1. SnSi5C6 (Cm), B substituting for C (site 5 of 6), 5.56% B: DFT (PBEsol) length of lattice vector a 11.83 Å, b-axis length 3.155 Å, lattice parameter c 7.558 Å, mean dopant–neighbour distance over the 4 closest atoms 2.007 Å, relative variation of the volume per atom 1.008 %
2. Ti2CdMgO6 (R3, #146), Ta dopant on a Ti site (site 1 of 2), site fraction 1/8: DFT (PBEsol) length of lattice vector a 5.180 Å, lattice parameter c 14.29 Å, mean dopant–neighbour distance over the 6 closest atoms 1.996 Å, relative variation of the volume per atom 1.277 %
3. ZnCdMgO3 (P3m1, #156): DFT (PBE) length of lattice vector a 3.365 Å, lattice parameter c 8.424 Å
4. TiN (I4/mmm, #139), C dopant on a N site, -0.75% (001) epitaxial strain, dopant fraction 1/16: DFT (PBEsol) length of lattice vector a 2.951 Å, lattice parameter c 4.227 Å, mean dopant–neighbour distance over the 6 closest atoms 2.081 Å, relative variation of the volume per atom 0.215 %
5. matlockite-type BaFI: DFT (PBE) length of lattice vector a 4.661 Å, lattice parameter c 8.388 Å, density 5.162 g cm⁻³, average nearest-neighbour interatomic distance 3.020 Å, average distance between Ba and its 4 nearest neighbours 2.720 Å [experimental value: a = 4.654 Å; BaFI (P4/nmm): density 5.45 g/cm³ (Eu-doped)]
6. Ti2La2O7 (Cmc21, #36), Fe dopant on a Ti site (site 2 of 2), site fraction 1/8: DFT (PBEsol) length of lattice vector a 3.912 Å, b-axis length 25.40 Å, lattice parameter c 5.471 Å, mean dopant–neighbour distance over the 5 closest atoms 1.909 Å, relative variation of the volume per atom -0.663 %
7. SnGa, film with its surfaces parallel to the (100) planes, roughly 11 angstroms thick: DFT (PBE) length of lattice vector a 3.097 Å, b-axis length 5.549 Å, average nearest-neighbour interatomic distance 2.895 Å, geometric thickness (center to center of the outermost atoms) 8.699 Å
8. In2Sc3N5 (C2/m, #12), Pb dopant on an In site, site fraction 1/6: DFT (PBEsol) length of lattice vector a 10.67 Å, b-axis length 3.227 Å, lattice parameter c 7.897 Å, mean dopant–neighbour distance over the 6 closest atoms 2.386 Å, relative variation of the volume per atom 1.776 %
9. Cs3As5O9 (P31m, #157): DFT (PBE) length of lattice vector a 8.719 Å, lattice parameter c 6.231 Å [experimental value: a = 8.455, c = 6.026 Å (diffraction)]
10. BiSbSe2Te, I dopant on a Te site in a sheet, site fraction 1/7: DFT (r2SCAN) length of lattice vector a 4.233 Å, geometric thickness (center to center of the outermost atoms) 7.278 Å, mean dopant–neighbour distance over the 6 closest atoms 3.396 Å, change in the in-plane area per atom 2.203 %
11. Al5GaInAs7 (P1, #1): DFT (PBE) length of lattice vector a 4.099 Å, b-axis length 9.160 Å, lattice parameter c 10.04 Å
12. AlNaGe (P4/nmm, #129): DFT (PBE) length of lattice vector a 4.191 Å, lattice parameter c 7.448 Å [experimental value: a = 4.163, c = 7.415 Å (anti-PbFCl type, tetragonal, XRD)]
13. NiFeP (P-62m, #189): DFT (PBEsol) length of lattice vector a 5.704 Å, lattice parameter c 3.366 Å
14. Co2Pd (P-3m1): DFT (LDA) length of lattice vector a 2.562 Å, lattice parameter c 6.154 Å
15. ZnMg2O3 (I4/mmm, #139), N dopant on an O site (next to 2 Mg and 4 Zn), site fraction 1/15: DFT (PBEsol) length of lattice vector a 2.980 Å, lattice parameter c 12.81 Å, mean dopant–neighbour distance over the 6 closest atoms 2.081 Å, relative variation of the volume per atom -0.011 %
16. Al2Ga2PdGe (R3m, #160): DFT (PBEsol) length of lattice vector a 4.289 Å, lattice parameter c 20.58 Å, density 5.658 g cm⁻³, average nearest-neighbour interatomic distance 2.529 Å, minimum interatomic distance 2.445 Å
17. MgGeN2 (P3m1, #156): DFT (PBE) length of lattice vector a 3.244 Å, lattice parameter c 5.411 Å, density 4.207 g cm⁻³, average nearest-neighbour interatomic distance 1.893 Å, minimum interatomic distance 1.775 Å [experimental value: MgGeN2 (Pna21): density 4.41 g/cm³ (X-ray density, X-ray powder diffraction)]
18. TiHfS4 (Pc, #7): DFT (PBE) length of lattice vector a 5.970 Å, b-axis length 6.244 Å, lattice parameter c 6.026 Å
19. LaScIr4 (F-43m): DFT (PBEsol) length of lattice vector a 7.503 Å
20. SnGe3 (R3m, #160): DFT (PBE) length of lattice vector a 4.241 Å, lattice parameter c 20.81 Å
21. MnP-type PdSi (Pnma): DFT (PBEsol) length of lattice vector a 5.576 Å, b-axis length 3.415 Å, lattice parameter c 6.103 Å [experimental value: a = 5.65, b = 3.4, c = 6.15 Å (powder, X-ray diffraction, on the paper's own axes)]
22. Zn4MgO5 (I-4m2, #119), Al dopant on a Zn site (site 2 of 2), 25% Al-doped: DFT (PBEsol) length of lattice vector a 3.231 Å, lattice parameter c 22.82 Å, mean dopant–neighbour distance over the 4 closest atoms 1.848 Å, relative variation of the volume per atom 0.597 %
23. alpha-NbBiO4: DFT (PBEsol) length of lattice vector a 5.694 Å, b-axis length 11.66 Å, lattice parameter c 4.992 Å [experimental value: a = 5.683, b = 11.717, c = 4.985 Å (diffraction, on the paper's own axes)]
24. Re2Sn2AsS7 (P3m1, #156), closely spaced dopants: PBE+D3(BJ) length of lattice vector a 6.803 Å, lattice parameter c 11.71 Å, minimum As–As separation 3.162 Å
25. cubic BaCl2: DFT (PBEsol) length of lattice vector a 7.223 Å, density 3.670 g cm⁻³, average nearest-neighbour interatomic distance 3.128 Å, average distance between Ba and its 8 nearest neighbours 3.128 Å [experimental value: a = 7.34 Å (diffraction); BaCl2 (α, Pnma): density 3.856 g/cm³]
26. MoWGe2Si2 (Amm2, #38): DFT (PBE) length of lattice vector a 4.642 Å, b-axis length 4.647 Å, lattice parameter c 8.075 Å, density 9.177 g cm⁻³, average nearest-neighbour interatomic distance 2.648 Å, minimum interatomic distance 2.642 Å
27. VTa2B6 (R-3m, #166): DFT (PBE) length of lattice vector a 5.316 Å, lattice parameter c 9.750 Å
28. Hf2SnSiO8 (Pmmm, #47), Bi dopant on a Hf site (site 2 of 2), site fraction 1/6: DFT (PBE) length of lattice vector a 3.132 Å, b-axis length 6.688 Å, lattice parameter c 6.801 Å, mean dopant–neighbour distance over the 6 closest atoms 2.249 Å, relative variation of the volume per atom 2.150 %
29. Ga3Pt5 (Cmmm, #65): DFT (r2SCAN) length of lattice vector a 7.510 Å, b-axis length 8.005 Å, lattice parameter c 3.967 Å [experimental value: a = 7.44, b = 8.031, c = 3.948 Å (diffraction, on the paper's own axes)]
30. BaSrTi2O6 (P4mm): DFT (PBEsol) length of lattice vector a 3.933 Å, lattice parameter c 7.953 Å
31. Sn3GeO8 (Pmmm), Al substituting for Sn (site 1 of 3), 1 in 6: DFT (PBEsol) length of lattice vector a 3.103 Å, b-axis length 6.563 Å, lattice parameter c 6.607 Å, mean dopant–neighbour distance over the 6 closest atoms 1.964 Å, relative variation of the volume per atom -2.908 %
32. GeSi5C5Sn (P3m1), Al substituting for Si (site 1 of 5), 1 in 20: DFT (PBE) length of lattice vector a 3.266 Å, lattice parameter c 16.80 Å, mean dopant–neighbour distance over the 4 closest atoms 2.030 Å, relative variation of the volume per atom 0.692 %